Within GGA-PBEsol, Ta8Pt (I4/mmm) is found to have a density of states within about 0.2 eV of the Fermi level of 0.755 states/eV per atom.
Within vdW-DF-cx, ZrTa2Ti3Ge2Si (Amm2) is found to have a density of states within about 0.2 eV of the Fermi level of 0.351 states/eV per atom.
Within GGA-PBEsol, B19 TiAu (Pmma) is found to have a density of states within about 0.2 eV of the Fermi level of 0.977 states/eV per atom, a mean Fermi velocity of 3.149 10⁵ m/s, a spin polarisation near the Fermi level of 7.57 % and a largest spin moment on one atom of 0.411 μB. In the lab, TiAu (Pmma) shows an ordered moment of 0.15 μB (orthorhombic Pmma, for Ti, neutron diffraction).
Pd4AuCuSn2 (Pmmm) was studied in r2SCAN+SOC, where its density of states within about 0.2 eV of the Fermi level equals 0.551 states/eV per atom.
TiSiGe (Fdd2) (+3% axial strain in the [100] direction) was studied in GGA-PBEsol, where its density of states within about 0.2 eV of the Fermi level equals 0.351 states/eV per atom and its uniaxial stress, positive in tension equals 7.043 GPa.
Within PBEsol+SOC, L21 MnPd2In ((001) in-plane biaxial strain of +1%) is found to have a density of states within about 0.2 eV of the Fermi level of 0.482 states/eV per atom, a largest spin moment on one atom of 3.862 μB and a largest orbital moment on one atom, in size of 0.011 μB. As measured, unstrained MnPd2In (Fm-3m) has an ordered moment of 4.3 μB (powder, for Mn, neutron diffraction).
Mo4Fe (I4/m) was studied in r²SCAN, where its density of states within about 0.2 eV of the Fermi level equals 0.657 states/eV per atom, its spin polarisation near the Fermi level equals 18.82 % and its largest spin moment on one atom equals 2.776 μB.
Mg2LaSmCu4 (P-6m2) was studied in optB88-vdW+U, where its density of states within about 0.2 eV of the Fermi level equals 1.349 states/eV per atom, its spin polarisation near the Fermi level equals 56.25 % and its largest spin moment on one atom equals 5.430 μB.
Within r²SCAN, MnIr5Al4 (P4/mmm) is found to have a density of states within about 0.2 eV of the Fermi level of 0.163 states/eV per atom, a spin polarisation near the Fermi level of 43.50 % and a largest spin moment on one atom of 3.946 μB.
Within r2SCAN-L, TaCo2B4 (Immm) is found to have a density of states within about 0.2 eV of the Fermi level of 0.274 states/eV per atom.
MnFeCo2Ni (Fmm2) (+2.4% biaxial strain in the (001) plane, other dimensions held) was studied in GGA-PBEsol, where its density of states within about 0.2 eV of the Fermi level equals 1.502 states/eV per atom, its spin polarisation near the Fermi level equals -11.58 %, its largest spin moment on one atom equals 2.302 μB, its energy relative to the unstrained cell equals 18.26 meV/atom and its mean in-plane stress, positive in tension equals 10.74 GPa.
Within BEEF-vdW, Ni7Cu2 (C2/m) is found to have a density of states within about 0.2 eV of the Fermi level of 1.486 states/eV per atom, a spin polarisation near the Fermi level of -74.43 % and a largest spin moment on one atom of 0.548 μB.
BaMg2Au3 (P4/mmm) was studied in HSE (remark: doubtful), where its density of states within about 0.2 eV of the Fermi level equals 0.399 states/eV per atom.
Within SOGGA, La3AuN3 (P4/mmm) (+1.5% axial strain in the [100] direction) is found to have a density of states within about 0.2 eV of the Fermi level of 0.263 states/eV per atom, an energy relative to the unstrained cell of 1.837 meV/atom and a uniaxial stress, positive in tension of 2.311 GPa.
Within AM05, UAl2 (Fd-3m) is found to have a density of states within about 0.2 eV of the Fermi level of 1.791 states/eV per atom, a spin polarisation near the Fermi level of 30.24 % and a largest spin moment on one atom of 1.867 μB.
W3Pt (Pm-3n) was studied in SCAN, where its density of states within about 0.2 eV of the Fermi level equals 0.865 states/eV per atom.
Within GGA-PBEsol, Sr2Cu3O5 (Immm) (+1.5% shear strain between [010] and [001]) is found to have a density of states within about 0.2 eV of the Fermi level of 0.498 states/eV per atom, an energy relative to the unstrained cell of 0.605 meV/atom and a shear stress of 1.044 GPa.
Within GGA-PBEsol, AuCuCoSn (Ama2) is found to have a density of states within about 0.2 eV of the Fermi level of 0.701 states/eV per atom, a spin polarisation near the Fermi level of -36.49 % and a largest spin moment on one atom of 0.999 μB.
Sc4CoCu2Ga (R-3m) ((10-10) in-plane biaxial strain of -2.4%) was studied in HSE, where its density of states within about 0.2 eV of the Fermi level equals 0.475 states/eV per atom, its energy relative to the unstrained cell equals 10.47 meV/atom and its mean in-plane stress, positive in tension equals -4.152 GPa.
B19 MoRh (Pmma) was studied in AM05, where its density of states within about 0.2 eV of the Fermi level equals 0.792 states/eV per atom and its mean Fermi velocity equals 5.032 10⁵ m/s.
Within PBEsol+D3(BJ), cubic Laves phase LaIr2 is found to have a density of states within about 0.2 eV of the Fermi level of 0.542 states/eV per atom, a shear modulus (Hill average) of 82.04 GPa, a Young's modulus (Hill average) of 217.9 GPa, an elastic constant C11 of 294.8 GPa, an elastic constant C12 of 168.9 GPa and an elastic constant C44 of 97.97 GPa.
Within PBEsol+U+SOC, CeBiTe (P4/nmm) is found to have a density of states within about 0.2 eV of the Fermi level of 2.846 states/eV per atom, a largest spin moment on one atom of 0.614 μB and a largest orbital moment on one atom, in size of 1.096 μB.
1T-TaS2 (P-3m1) (+1% uniaxial strain along [11-20]) was studied in HSE06+D3(BJ), where its density of states within about 0.2 eV of the Fermi level equals 0.404 states/eV per atom and its mean Fermi velocity equals 6.571 10⁵ m/s.
Ti3NbAl2 (P4/mmm) was studied in HSE, where its density of states within about 0.2 eV of the Fermi level equals 0.496 states/eV per atom.